crystal, symmetry, system, experimental value, method, remark, result
triclinic KAgCdSe₂, P1̄, "substitutional sulfur impurity at the selenium site, substituted fraction x = 1/12", -, SOGGA11, -, theoretical largest eigenvalue gap in the neighborhood of the Fermi level 2.330 eV; theoretical electronic gap between occupied and empty levels 2.330 eV
wurtzite InP, P6₃mc, "substitutional antimony impurity at the phosphorus site, 12.5% Sb substitution", "InP (P63mc): band gap 1.42 eV (nanostructure, 300 K, photoluminescence)", HSE06, -, theoretical largest eigenvalue gap in the neighborhood of the Fermi level 0.991 eV; theoretical electronic gap between occupied and empty levels 0.991 eV
trigonal Bi₂Sb₄Te₉, P3m1, "neutral tellurium vacancy (site 3 of 9), calculated in a cell of 45 atoms", -, DD-RSH-CAM, -, theoretical largest eigenvalue gap in the neighborhood of the Fermi level 0.556 eV; theoretical electronic gap between occupied and empty levels 0.556 eV
orthorhombic Ga₈PAs₇, Fmm2, "neutral phosphorus on the arsenic site (site 1 of 3), calculated in a cell of 32 atoms", -, HISS, -, theoretical largest eigenvalue gap in the neighborhood of the Fermi level 1.953 eV; theoretical electronic gap between occupied and empty levels 1.953 eV
orthorhombic MgSiN2, Pna21, "Pt substituting for Si, 1 in 8", undoped MgSiN2 (Pna21): band gap 5.6 eV (X-ray emission and absorption), DSH, doubtful, theoretical largest eigenvalue gap in the neighborhood of the Fermi level 2.746 eV
orthorhombic Ga₂AlAsSb₂, C222, -, -, HSE06, -, theoretical largest eigenvalue gap in the neighborhood of the Fermi level 0.964 eV; theoretical electronic gap between occupied and empty levels 0.964 eV
rhombohedral PbHfO₃, R3c, "substitutional aluminum impurity at the lead site, substituted fraction x = 1/6", "undoped PbHfO3 (perovskite, Pbam): band gap 3.4 eV (optical measurement)", HSE06, -, theoretical largest eigenvalue gap in the neighborhood of the Fermi level 2.329 eV; theoretical electronic gap between occupied and empty levels 1.083 eV; total spin moment per cell 1 Bohr magnetons; largest local spin magnetic moment μ_spin 0.181 Bohr magnetons
tetragonal Cu₃PSe₄, I4̄2m, "substitutional molybdenum impurity at the phosphorus site, substituted fraction x = 1/5", "Cu3PSe4 (Pmn21): optical gap 1.4 eV (at room temperature, by diffuse reflectance, on a powder)", HISS, -, theoretical largest eigenvalue gap in the neighborhood of the Fermi level 1.055 eV; theoretical electronic gap between occupied and empty levels 1.055 eV; total spin moment per cell 1 Bohr magnetons; largest local spin magnetic moment μ_spin 0.908 Bohr magnetons
orthorhombic CsSrCO₃F, Amm2, -, -, WC, -, theoretical largest eigenvalue gap in the neighborhood of the Fermi level 4.440 eV; theoretical electronic gap between occupied and empty levels 4.440 eV
triclinic PbSnSTe, P1, "substitutional bismuth impurity at the tellurium site (next to 2 Pb and 4 Sn), substituted fraction x = 1/8", -, HSE06, "doubtful: the cells may differ in a second way, such as a distortion that only some of them made, so their differences needn't come from the stated change", theoretical largest eigenvalue gap in the neighborhood of the Fermi level 0.375 eV; theoretical electronic gap between occupied and empty levels 0.000 eV
Ag3PSe4, Pmn21, "Ge substituting for Ag (site 2 of 2), 1 in 12", -, r2SCAN, -, theoretical largest eigenvalue gap in the neighborhood of the Fermi level 0.617 eV; theoretical electronic gap between occupied and empty levels 0.000 eV
Ga8P3As5, P2, "neutral As interstitial, 32-atom cell", -, HISS, doubtful, theoretical largest eigenvalue gap in the neighborhood of the Fermi level 0.713 eV
cubic TiMnCoGe, F4̄3m, -, -, HSE06, -, theoretical largest eigenvalue gap in the neighborhood of the Fermi level 1.212 eV; theoretical electronic gap between occupied and empty levels 1.212 eV
triclinic In₅Ga₃Se₇S, P1, "substitutional cadmium impurity at the gallium site (site 2 of 3), substituted fraction x = 1/6", -, PBEsol0, -, theoretical largest eigenvalue gap in the neighborhood of the Fermi level 0.874 eV; theoretical electronic gap between occupied and empty levels 0.000 eV
YAlGeO5, Pbam, "Sn substituting for Al, 1 in 4", -, HSE06, -, theoretical largest eigenvalue gap in the neighborhood of the Fermi level 4.806 eV; theoretical electronic gap between occupied and empty levels 0.000 eV
trigonal BaMg₂FeH₈, P3̄m1, "substitutional gallium impurity at the magnesium site, substituted fraction x = 1/6", -, LDA, -, theoretical largest eigenvalue gap in the neighborhood of the Fermi level 1.239 eV; theoretical electronic gap between occupied and empty levels 0.000 eV
Ba2CdTeO6, R-3, "neutral O vacancy, 30-atom cell", "undoped Ba2CdTeO6 (I4/m): band gap 3.3 eV (powder, diffuse reflectance)", DD-r2SCANH, -, theoretical largest eigenvalue gap in the neighborhood of the Fermi level 2.528 eV; theoretical electronic gap between occupied and empty levels 2.528 eV
rhombohedral MgCd₆SeTe₆, R3m, -, -, HSE06, -, theoretical largest eigenvalue gap in the neighborhood of the Fermi level 1.570 eV; theoretical electronic gap between occupied and empty levels 1.570 eV
monoclinic AgNCO, P2₁/m, "substitutional arsenic impurity at the nitrogen site, substituted fraction x = 1/8", -, r2SCANh, -, theoretical largest eigenvalue gap in the neighborhood of the Fermi level 3.578 eV; theoretical electronic gap between occupied and empty levels 3.578 eV
wolframite-type InVO4, P2/c, -, -, B1WC, -, theoretical largest eigenvalue gap in the neighborhood of the Fermi level 2.940 eV; theoretical electronic gap between occupied and empty levels 2.940 eV
eulytine (Bi₄Si₃O₁₂), -, "substitutional zirconium impurity at the bismuth site, substituted fraction x = 1/8", "undoped Bi4Si3O12 (I-43d): optical gap 4.35 eV (single crystal, transmission cut-off wavelength)", HSE06, -, theoretical largest eigenvalue gap in the neighborhood of the Fermi level 3.714 eV; theoretical electronic gap between occupied and empty levels 1.377 eV; total spin moment per cell 1 Bohr magnetons; largest local spin magnetic moment μ_spin 0.396 Bohr magnetons
trigonal CsAgPbF₆, P312, "substitutional gallium impurity at the lead site, 25% Ga substitution", -, DD-r2SCANH, doubtful, theoretical largest eigenvalue gap in the neighborhood of the Fermi level 2.648 eV
triclinic CuIn₂Se₃Cl, P1, "substitutional lead impurity at the indium site (site 1 of 2), substituted fraction x = 1/10", -, HSE06, -, theoretical largest eigenvalue gap in the neighborhood of the Fermi level 1.328 eV; theoretical electronic gap between occupied and empty levels 0.000 eV
monoclinic NaAlSe₂, C2/c, -, -, TPSSh, -, theoretical largest eigenvalue gap in the neighborhood of the Fermi level 3.481 eV; theoretical electronic gap between occupied and empty levels 3.481 eV
trigonal InGa₂AlSe₄, P3m1, -, -, B3PW91, -, theoretical largest eigenvalue gap in the neighborhood of the Fermi level 1.963 eV; theoretical electronic gap between occupied and empty levels 1.963 eV
monoclinic Zn₂SeTe, Cm, -, "ZnSe0.5Te0.5 (alloy, F-43m): band gap 2.3 eV", GW (G₀W₀@r2SCAN), -, theoretical largest eigenvalue gap in the neighborhood of the Fermi level 2.021 eV; theoretical electronic gap between occupied and empty levels 2.021 eV
monoclinic KTaS₅, P2₁/c, "neutral potassium vacancy (9-fold site), calculated in a cell of 56 atoms", -, r2SCAN, -, theoretical largest eigenvalue gap in the neighborhood of the Fermi level 1.762 eV; theoretical electronic gap between occupied and empty levels 0.000 eV
monoclinic ZrTeSe₄, P2/m, -, -, DD-PBE0, -, theoretical largest eigenvalue gap in the neighborhood of the Fermi level 0.958 eV; theoretical electronic gap between occupied and empty levels 0.958 eV
MgBi2O6, P42/mnm, "Na substituting for Bi, 1 in 8", "MgBi2O6 (P42/mnm): band gap 1.8 eV (approximate, n-type conducting)", HSE06, -, theoretical largest eigenvalue gap in the neighborhood of the Fermi level 0.689 eV; theoretical electronic gap between occupied and empty levels 0.141 eV; total spin moment per cell 4 Bohr magnetons; largest local spin magnetic moment μ_spin 0.857 Bohr magnetons
rhombohedral Cs₃K₂AgSb₂, R3̄m, -, -, HSE06, -, theoretical largest eigenvalue gap in the neighborhood of the Fermi level 1.573 eV; theoretical electronic gap between occupied and empty levels 1.573 eV
In3Ga5Se6S2, Pm, "Zn substituting for Ga (site 4 of 5), 1 in 10", -, HSE06+D3(BJ), -, theoretical largest eigenvalue gap in the neighborhood of the Fermi level 1.321 eV; theoretical electronic gap between occupied and empty levels 0.000 eV
monoclinic Ga₆AlN₇, Cm, "neutral gallium vacancy (site 3 of 6), calculated in a cell of 28 atoms", -, PBEsol, -, theoretical largest eigenvalue gap in the neighborhood of the Fermi level 1.068 eV; theoretical electronic gap between occupied and empty levels 0.147 eV